| Compound | Space group | Theory | Remark | Debye characteristic temperature from elastic data [K] | expt. |
|---|---|---|---|---|---|
| strontium calcium magnesium oxide SrCaMg4O6 | C2/m, no. 12 | rigid-ion Morse (force field) | - | 549.2 | - |
| Mg4ZrTi3O12 | P-1 | rigid-ion Morse (force field) | - | 749.3 | - |
| yttrium bismuth vanadium oxide YBiV2O8 | I-4m2, no. 119 | DFT-PBEsol | - | 398.7 | - |
| Cs2ZnCl2F3 | Cmmm, no. 65 | SevenNet-l3i5 (machine-learned potential) | - | 178.2 | - |
| LiNbO3-type MgTiO3 | R3c | DFT-PBEsol | - | 709.2 | MgTiO3 (R-3): Debye temperature = 687 K (from elastic constants, from the density and sound velocities measured by Liebermann) |
| magnesium silver titanium selenide MgAg2TiSe4 | I-4, no. 82 | DFT-PBEsol | - | 161.4 | - |
| zirconium titanium nickel germanide Zr3TiNi4Ge4 | P-43m, no. 215 | DFT-HSE06 | - | 463.5 | - |
| intermetallic Ru3Ni | P-6m2, no. 187 | DFT-PBEsol | - | 526.0 | - |
| intermetallic Ti4CoNiAl5 | Pm, no. 6 | EAM (force field) | doubtful: it relaxed to a cell whose proportions differ from the given one's by over 8% | 337.9 | - |
| magnesium aluminum gallium oxide MgAlGaO4 | Imma, no. 74 | SevenNet-l3i5 (machine-learned potential) | - | 667.5 | - |
| beryllium cadmium selenide BeCdSe2 | Pmn21, no. 31 | DFT-PBEsol | - | 271.3 | - |
| BaAgSbSe3 | P21/m | DFT-PBEsol | - | 203.2 | - |
| cobalt vanadium oxide CoVO4 | C2/m, no. 12 | DFT-PBEsol | - | 654.5 | - |
| strontium magnesium sulfide Sr2MgS3 | P-3m1, no. 164 | DFT-PBEsol | - | 358.5 | - |
| SrNiTeO6 | P312, no. 149 | DFT-PBEsol | - | 441.2 | - |
| Cs2RbAg3As2 | R-3m | DFT-r2SCAN | - | 113.0 | - |